{"formula": "lutetium bromide", "sg": "R-3, rhombohedral", "xc": "DD-r2SCANH with spin-orbit coupling", "computed VBM–CBM gap [eV]": 6.24}
{"formula": "marcasite-type RuTe2", "sg": "Pnnm", "xc": "HSE", "computed VBM–CBM gap [eV]": 1.09, "expt.": "RuTe2 (phase not stated): band gap 0.25 eV (thermal gap)"}
{"formula": "mercury tin sulfide (Hg2Sn3S8)", "sg": "R-3m, rhombohedral", "xc": "HSE", "computed VBM–CBM gap [eV]": 1.48}
{"formula": "strontium zinc arsenide (Sr2ZnAs2)", "sg": "Pmmn, orthorhombic", "xc": "r2SCAN+rVV10", "computed VBM–CBM gap [eV]": 0.46}
{"formula": "WAl3", "sg": "I4/mmm", "xc": "r²SCAN", "computed VBM–CBM gap [eV]": 0.00}
{"formula": "YIr intermetallic", "sg": "P213, cubic", "case": "spin polarisation off", "xc": "r²SCAN", "computed VBM–CBM gap [eV]": 0.18}
{"formula": "phosphorus oxynitride", "sg": "I212121, orthorhombic", "xc": "HSE", "computed VBM–CBM gap [eV]": 6.74}
{"formula": "ZnP2S4", "sg": "Cc", "xc": "r²SCAN", "computed VBM–CBM gap [eV]": 1.59}
{"formula": "TlAlV2O8", "sg": "C2/m", "xc": "HSE", "computed VBM–CBM gap [eV]": 3.53}
{"formula": "silver tetrabromomercurate", "sg": "I-4, tetragonal", "xc": "DD-r2SCANH with spin-orbit coupling", "computed VBM–CBM gap [eV]": 3.12}
{"formula": "thallium strontium chloride (Tl2SrCl4)", "sg": "I4/mmm, tetragonal", "xc": "HSE", "computed VBM–CBM gap [eV]": 4.15}
{"formula": "strontium copper zinc phosphide (Sr2CuZn2P3)", "sg": "P63/mmc, hexagonal", "xc": "HSE", "computed VBM–CBM gap [eV]": 0.81}
{"formula": "CaAu2 intermetallic", "sg": "P6/mmm, hexagonal", "xc": "r2SCAN+rVV10", "computed VBM–CBM gap [eV]": 0.00}
{"formula": "rubidium copper sulfide (RbCu3S2)", "sg": "C2/m, monoclinic", "xc": "HSE", "computed VBM–CBM gap [eV]": 1.58}
{"formula": "TlIn3Te2", "sg": "P3m1", "xc": "r2SCAN+rVV10", "computed VBM–CBM gap [eV]": 0.00}
{"formula": "rubidium sodium titanium selenide (RbNaTiSe3)", "sg": "C2/c, monoclinic", "xc": "HSE", "computed VBM–CBM gap [eV]": 1.75}
{"formula": "NaLi4InO4", "sg": "P2/c", "xc": "HSE", "computed VBM–CBM gap [eV]": 4.65}
{"formula": "AgSiBTe4", "sg": "I-4, tetragonal", "xc": "r2SCAN+rVV10", "computed VBM–CBM gap [eV]": 1.15}
{"formula": "K2SrZnBi2 intermetallic", "sg": "R-3m, rhombohedral", "xc": "HSE", "computed VBM–CBM gap [eV]": 0.74}
{"formula": "lithium hexahydridoplatinate(IV)", "sg": "Fm-3m, cubic", "xc": "G0W0 with spin-orbit coupling", "computed VBM–CBM gap [eV]": 4.93}
{"formula": "lithium magnesium tantalum oxide (LiMg2Ta3O10)", "sg": "Amm2, orthorhombic", "xc": "HSE", "computed VBM–CBM gap [eV]": 4.92}
{"formula": "rhombohedral antimony selenide", "sg": "R-3m, rhombohedral", "xc": "HSE", "computed VBM–CBM gap [eV]": 0.32, "expt.": "Sb2Se3 (orthorhombic, (Sb2Se3)n ribbons along c, Pnma): band gap 1.29 eV (single crystal, 300 K, optical absorption)"}
{"formula": "Ac(CN2)Cl", "sg": "P21/m, monoclinic", "xc": "r²SCAN", "computed VBM–CBM gap [eV]": 4.31}
{"formula": "CsSiBr3", "sg": "P21/m, monoclinic", "xc": "r2SCAN+rVV10", "computed VBM–CBM gap [eV]": 3.37}